First-principles data

With HSE06@PBE, we obtain for hexagonal GeO2 a calculated minimum vertical band gap of 5.133 eV. Experiment gives it a band gap of 6.6 eV (hexagonal, quartz type). With PBE, we obtain for TiGa8 in I4/mmm an electronic density of states near the Fermi level (within about 0.2 eV) of 0.660 states/eV per atom. With optB88-vdW, we obtain for ordered GeS0.5Se0.5 in P21/m a volume per atom of 24 Å3/atom. With HSE06@PBE, we obtain for Pb2AsTaO6 in Amm2 a calculated minimum vertical band gap of 2.335 eV. With LDA+U, we obtain for ordered Hf0.5Zr0.5O2 in P-4m2 a calculated VBM–CBM gap of 4.2 eV. Calculations on SiGe7 in P-43m (-1% biaxial strain in the (110) plane) with PBEsol yield a volume per atom of 22 Å3/atom. With PBE, we obtain for AgNbS3 in R3 (R3 ordered phase, 75% dissimilar pairs) (remark: doubtful: it includes the strain energy of another functional's geometry) an energy per atom referenced to the R3c atomic arrangement of -25.54 meV/atom. Calculations on NaAlSi in P4/nmm with r2SCAN yield a volume per atom of 21 Å3/atom. In experiments on it, the volume is 21.03 Å³/atom (diffraction). Calculations on MnZnTe2 in R3m with PBE (remark: not the ground state) yield a net spin moment of 1.2 μB/atom. Calculations on W3O8 in Cmmm (+1.5% (001) biaxial strain) with PBE yield a volume per atom of 12 Å3/atom. With r2SCAN, we obtain for HfPb in Pm-3m an electronic density of states near the Fermi level (within about 0.2 eV) of 1.106 states/eV per atom and a Fermi-surface average of vF of 3.361 10⁵ m/s. With PBE, we obtain for ordered CuMnAs0.5Sb0.5 in P4mm (remark: not the ground state) a density of 7.871 g/cc, a mean nearest-neighbour (NN) spacing of 2.565 angstrom, a unit-cell parameter a of 3.853 angstrom, a unit-cell parameter c of 6.163 angstrom and a mean distance d_avg of the 12 nearest atoms from the Mn site of 2.654 angstrom.